ordered W0.5Mo0.5Te2 (space group P-6m2, #187), at 2 gigapascals by GW (G0W0 from PBE) → theoretical smallest direct gap 1.269 eV
tin carbide (Sn3C) (space group R3m, #160) by MACE-MPA-0 (machine-learned potential) → energy of formation 0.54 eV/atom
tungsten oxide (WO3) (space group P4/ncc, #130), at 8 gigapascals by MACE-MPA-0 (machine-learned potential) → volume 13.2 Å³/atom; vs experiment: WO3 (P4/ncc) at ambient pressure: volume = 13.74 Å³/atom (diffraction)
ordered ScGa0.5Al0.5O3 (space group R3, #146) by MACE-MPA-0 (machine-learned potential) → energy of formation -3.07 eV/atom
Ca3MnO4 (space group C2/m), -0.5% biaxial strain in the (010) plane by DFT (PBEsol) → net moment 0.62 μB/atom
FeCoSi4 (space group R-3m), at 10 GPa by DFT (PBEsol) → volume 12.1 Å³/atom
Ta5HfC3Si3 (space group Cm, #8) by SevenNet-0 (machine-learned potential) (remark: without LO-TO splitting) → top optical phonon 630 cm-1
ordered Ge0.375Si0.625 (space group Cmm2, #35) by r2SCAN meta-GGA → longest distance from Si to its first shell of neighbours 2.397 Å
cinnabar-type CdTe, same cell size and shape as HgTe by DFT (PBE) (remark: doubtful) → Poisson's ratio (Hill average) 0.299; vs experiment: unstrained CdTe (F-43m): Poisson's ratio = 0.4
ordered Hf0.25Ti0.75Si0.5Ge0.5 (space group Pm, #6), at 3 gigapascals by DFT (PBE) → volume 15.8 Å³/atom
cobalt tin fluoride (CoSnF6) (space group Fm-3m, #225) by PET-OMat-S (machine-learned potential) → longitudinal speed of sound in a polycrystal 5.717 km/s, transverse speed of sound in a polycrystal 2.969 km/s, elastic Debye temperature 388.4 K
Ba3B2P4 (space group P212121, #19) by DFT (PBEsol) → density 3.642 g/cm³, mean distance to the nearest neighbour 2.219 Å, lattice constant a 4.692 Å, lattice constant b 13.10 Å, lattice constant c 16.54 Å, mean distance from the P site to its first shell of neighbours 1.768 Å
Mg2ZrHfO6 (space group P4/mmm) by DFT (PBE) → bulk modulus 163 GPa
Ba3NiP2O (space group P4/mmm, #123) by PET-OMat-S (machine-learned potential) → elastic constant C11 57.60 GPa, elastic constant C12 21.59 GPa, elastic constant C13 16.92 GPa, elastic constant C33 132.8 GPa, elastic constant C44 -1.86 GPa
Ni3Ag3Sn2 intermetallic (space group Pmm2, #25), +1% equibiaxial strain in (010), other strain components zero by DFT (PBEsol) → mean distance to the nearest neighbour 2.716 Å, shortest distance from Ni to its first shell of neighbours 2.639 Å, longest distance from Ni to its first shell of neighbours 3.031 Å
Ni2PdIn3 intermetallic (space group Cmmm, #65) by r2SCAN meta-GGA → density of states within about 0.2 eV of the Fermi level 0.469 states/eV per atom